According to PBEsol, BaCdOSe (P6_3mc, #186) (-0.75% isotropic strain within the (0001) plane) has a calculated band gap of 1.60 eV.

At the rVV10 level, MoN2F4 (P-1) (+0.8% uniaxial strain along [100]) shows an average volume per atom of 16.1 Å³ per atom.

According to PBEsol, ordered In1.5Al0.5AsBi (P3m1, #156) has a formation enthalpy of -0.03 eV atom⁻¹.

At the TPSSh level, BSi2As (I-42d, #122) shows a calculated direct band gap of 0.526 eV.

At the optB88-vdW level, TiVSi (P4/nmm) shows a density of states within about 0.2 eV of the Fermi energy of 0.560 states/eV per atom.

According to LDA, CsKCd2SPo2 (Cm, #8) has a bulk modulus of 20 GPa.

At the SCAN level, Mo6N (P-31m, #162) shows an average volume per atom of 14.2 Å³ per atom.

According to TPSSh, YLuNb2O8 (Cm, #8) has a calculated band gap of 4.43 eV.

According to PBEsol, Mn2FeNi (Pmm2, #25) (pressure: 4 GPa) has a density of states within about 0.2 eV of the Fermi energy of 1.135 states/eV per atom and a mean Fermi velocity ⟨v_F⟩ of 2.230 10⁵ m/s.

According to PBEsol, ordered SrInAlTe2.5Se1.5 (P1, #1) (remark: doubtful) has a static ε_r of 12.7.

At the r2SCAN level, Nb6RhAu (Pm-3, #200) shows a formation enthalpy of -0.23 eV atom⁻¹.

At the PBEsol level, CsZnP (P-6m2, #187) shows an electron effective mass m* of 0.17 m₀.

According to PBEsol, Rb2PdC2 (P-3m1, #164) has an average volume per atom of 25.7 Å³ per atom. In the lab, it shows a volume of 26.30 Å³/atom (diffraction).

According to r2SCANh, SrAg2Te2 (P-3m1, #164) (cell parameters taken from CaAg2Te2) has a calculated band gap of 2.02 eV.

At the DSH level, TiSe2I2 (C2/m, #12) shows a calculated direct band gap of 2.126 eV.

According to BEEF-vdW, CuIn2AsSe2 (I-4m2, #119) has a lowest optical phonon frequency at Γ (imaginary shown as negative) of 38.17 cm^-1.

According to r2SCAN+D3(BJ), BaKAuF6 (C2, #5) (remark: doubtful) has an electron effective mass m* of 4.03 m₀.

At the MACE-MPA-0 (machine-learned potential) level, YCo2Ge2 (I4/mmm) (+3% biaxial strain in the (001) plane) shows an E_strained − E_unstrained of 16.29 meV atom⁻¹ and a ⟨σ_∥⟩ (tension positive) of 5.310 GPa.

At the PBEsol level, Sc2IrAg (P4/mmm, #123) shows a formation enthalpy of -0.67 eV atom⁻¹.

At the PBEsol level, LaO2 (C2/m, #12) shows a formation enthalpy of -2.97 eV atom⁻¹.

At the TM level, PdO2F (C222_1, #20) (remark: doubtful: it includes the strain energy of another functional's geometry) shows a formation enthalpy of -0.55 eV atom⁻¹.

According to PBEsol, ZrIrCu (Cmcm, #63) (pressure: 5 GPa) has a density of states within about 0.2 eV of the Fermi energy of 0.572 states/eV per atom.

According to revTPSS, NaCl-type HfC has an average volume per atom of 12.3 Å³ per atom.

According to OFR2, BaTiP2 (R-3m) has a density of states within about 0.2 eV of the Fermi energy of 0.243 states/eV per atom and a mean Fermi velocity ⟨v_F⟩ of 4.880 10⁵ m/s.

At the rSCAN level, YScIn2N4 (P-42m, #111) shows a ΔH_mix relative to YSc3N4 (P-43m) and YIn3N4 (P-43m) of -0.227 meV atom⁻¹.

According to PET-OMat-S (machine-learned potential), GaBNP (P3m1, #156) (-1.2% isotropic strain within the (0001) plane) has an average volume per atom of 11.8 Å³ per atom.

According to r2SCAN, LiSrP (P-6m2, #187) (-1.2% isotropic strain within the (11-20) plane) has an E_strained − E_unstrained of 2.259 meV atom⁻¹ and a ⟨σ_∥⟩ (tension positive) of -1.378 GPa.

According to PBEsol, ZrNb4 (C2/m, #12) (cell parameters taken from TiNb4) has a lowest optical phonon frequency at Γ (imaginary shown as negative) of 76.52 cm^-1.

According to optB88-vdW, VTiWSi6 (P2) (on the lattice of ZrTiWSi6) has a density of states within about 0.2 eV of the Fermi energy of 0.423 states/eV per atom.

According to PET-OMat-S (machine-learned potential), SrPtSi2 (R-3m, #166) has an arithmetic mean of the Voigt and Reuss shear moduli of 23.47 GPa, a VRH-averaged elastic modulus E of 63.99 GPa, a stiffness matrix element C11 of 159.0 GPa, a stiffness matrix element C12 of 105.8 GPa, a stiffness matrix element C13 of 39.00 GPa and a stiffness matrix element C33 of 85.22 GPa.

According to PET-OMat-S (machine-learned potential), WPt8 (I4/mmm, #139) has a formation enthalpy of -0.22 eV atom⁻¹.

At the r2SCAN+rVV10 level, PdPtSi2 (Pmc2_1, #26) shows a formation enthalpy of -0.61 eV atom⁻¹.